At the DFT (PBEsol) level, Ca₂Mg₃ZnIn (P-1, no. 2) shows a volume of 25.1 Å³/atom.
At the SOGGA level, a Ga-on-Al substitution (GaAl) (next to 3 Ag, 6 Al and 3 Co) in Co₂AgAl₂ (R3m, no. 160) (substituted fraction x = 1/14) shows a largest spin moment on one atom of 1.199 μB.
According to r2SCAN meta-GGA, a Mg-on-Zn substitution (MgZn) in Ni₆Zn₂N (P4/mmm, no. 123) (substituted fraction x = 1/8) has a density of states within about 0.4 eV of the Fermi level of 0.715 states/eV per atom.
According to DFT (PBEsol), neutral He in an interstitial position (Heᵢ) in BaMn₂Sn₂ (I4/mmm, no. 139) (25 atoms per supercell) has a largest shift of a host atom of 0.416 Å.
According to PET-OMat-S (machine-learned potential), Rh₃NiAl₆ (P3m1, no. 156) has a volume of 15.2 Å³/atom.
According to r²SCAN+rVV10, Ca substituting for Mg (site 2 of 2) in clinopyroxene MgGeO3 (C2/c) (1 in 8) (remark: doubtful: it includes the strain energy of another functional's geometry) has a substitution energy of -0.45 eV.
According to DFT (PBEsol), an I-on-Cl substitution (ICl) (1-fold site) in potassium hexachloroniobate(IV) (P4/mnc, no. 128) (substituted fraction x = 1/24) has a density of states within about 0.4 eV of the Fermi level of 0.778 states/eV per atom.
According to PET-OMAD-S (machine-learned potential), AgCu9 (P4/mmm) has an elastic constant C44 of 81.20 GPa, a Poisson's ratio (Hill average) of 0.353, a longitudinal speed of sound in a polycrystal of 4.717 km/s, a transverse speed of sound in a polycrystal of 2.248 km/s and an elastic Debye temperature of 329.7 K.
At the rev-vdW-DF2 level, the (100) surface of BaPdGeSi2 (I4mm) (8.8 Å film) (remark: doubtful) shows a density of states within about 0.2 eV of the Fermi level of 0.385 states/eV per atom.
At the r2SCAN meta-GGA level, Ca₂CdPSb (Cmc2₁, no. 36) shows an onset of strong absorption (10 per μm) of 2.126 eV, a reflectance at 589 nm of 35.37 %, a refractive index at 589 nm of 3.877, an extinction coefficient at 589 nm of 0.457, a refractive index at 193 nm of 1.182 and an extinction coefficient at 193 nm of 1.834.
According to DFT (PBEsol), a Sn-on-Al substitution (SnAl) (next to 8 Al and 4 Ti) in TiTaAl₄ (I-4m2, no. 119) (substituted fraction x = 1/16) has a density of states within about 0.4 eV of the Fermi level of 0.515 states/eV per atom.
At the mBEEF level, KTlCl₂ (R3m, no. 160) (remark: doubtful: it includes the strain energy of another functional's geometry) shows a formation energy of -1.70 eV/atom.
At the HSE06 hybrid DFT level, ScTiNi(001) surface (Pnma, no. 62) (14.7-Å-thick slab) shows a work function of 2.77 eV.
At the TM level, an Ag-on-Ge substitution (AgGe) in alpha-cristobalite germanium(IV) oxide (P4₁2₁2, no. 92) (substituted fraction x = 1/8) (remark: doubtful: it includes the strain energy of another functional's geometry) shows a substitution energy of 7.71 eV.
According to r2SCAN meta-GGA, the (110) surface of CaHf4Zn5 (P4/mmm) (4.7 Å film) has a surface energy of 1.58 J/m2.
At the SOGGA level, Ag₅Al(010) surface (Cmmm, no. 65) (18.1-Å-thick slab) shows a surface energy of 1.22 J/m2.
According to WC, a neutral Cu-site vacancy (VCu) (next to 3 Al, 6 Cu and 3 Pt) in PtCu₃Al (R3m, no. 160) (35 atoms per supercell) has a density of states within about 0.4 eV of the Fermi level of 0.396 states/eV per atom.
According to r2SCAN meta-GGA, BaRh₂B₂ (I4/mmm, no. 139) has a density of states within about 0.2 eV of the Fermi level of 0.235 states/eV per atom.
According to DFT-LDA, Co₂AlSi₂(10-10) surface (P-3m1, no. 164) (13.5-Å-thick slab) has a density of states within about 0.2 eV of the Fermi level of 0.403 states/eV per atom.
At the HSE06 hybrid DFT level, fluorite calcium difluoride(311) surface (11.5-Å-thick slab) shows a computed smallest direct gap of 7.571 eV. When bulk CaF2 (Fm-3m) is measured, the smallest direct gap is 12.1 eV (far-UV reflectance).
According to DFT (PBEsol), Ti₉Fe₂Au₁₆ (I4/mmm, no. 139) (closely spaced dopants) has a density of states within about 0.4 eV of the Fermi level of 0.585 states/eV per atom, a spin polarisation near the Fermi level of -17.20 %, a net spin moment of the cell of 1.126 μB, a largest spin moment on one atom of 1.314 μB and an interaction energy of the pair (negative for attraction) of 0.520 eV.
At the r2SCAN meta-GGA level, ScTaCo₂Bi₂(100) surface (Pmn2₁, no. 31) (4.3-Å-thick slab) shows an electron affinity of 3.80 eV.
At the r2SCAN meta-GGA level, Ge substituting for Si in Sc2AlSi2 (C2/m) (1 in 12) shows a substitution energy of 0.06 eV.
According to DFT (PBEsol), a Sb-on-vanadium substitution (Sb(V)) (next to 1 S and 5 Se) in Mo₂V₂S₅Se₃ (Pm, no. 6) (substituted fraction x = 1/4) (remark: doubtful: it includes the strain energy of another functional's geometry) has a substitution energy of 4.64 eV.
At the DFT (PBEsol) level, a C-on-N substitution (CN) (next to 2 In, 3 Sc and 1 Y) in Y₃Sc₂InN₆ (Cm, no. 8) (substituted fraction x = 1/12) shows a substitution energy of 3.61 eV.
According to r2SCAN meta-GGA, PtPd2Ni4 (R3m) has a density of states within about 0.4 eV of the Fermi level of 0.860 states/eV per atom, a spin polarisation near the Fermi level of -62.79 % and a largest spin moment on one atom of 0.990 μB.
According to DFT (PBEsol), a neutral As-on-Fe antisite in SrFeRhAs2 (I-4m2) (25-atom cell) has a density of states within about 0.4 eV of the Fermi level of 0.593 states/eV per atom.
According to rVV10, a neutral As-site vacancy (VAs) in AsP (P3m1, no. 156) (36 atoms per supercell) has a density of states within about 0.4 eV of the Fermi level of 0.222 states/eV per atom.
According to r2SCAN meta-GGA, Pb substituting for In (site 2 of 2) in In2GaP3 (R3) (1 in 16) has a lattice constant a of 7.044 Å, a lattice constant c of 20.16 Å, a mean distance from the doped site to its 4 nearest neighbours of 2.668 Å and a change in volume per atom of 1.048 %.
At the PBEsol+DMFT level, MoNi₄ (C2/m, no. 12) shows a largest lasting moment of a d shell in the paramagnet of 0.339 μB, a largest instantaneous moment of a d shell of 1.746 μB and a mass enhancement of the quasiparticles of 2.077.
According to LAK, Sc₂ZrAlC (P4/mmm, no. 123) has a density of states within about 0.4 eV of the Fermi level of 0.383 states/eV per atom.
According to PET-MAD-S 1.6 (machine-learned potential), MgAgSn (F-43m, no. 216) has a lowest optical phonon at the zone centre (negative if imaginary) of 140.9 cm⁻¹.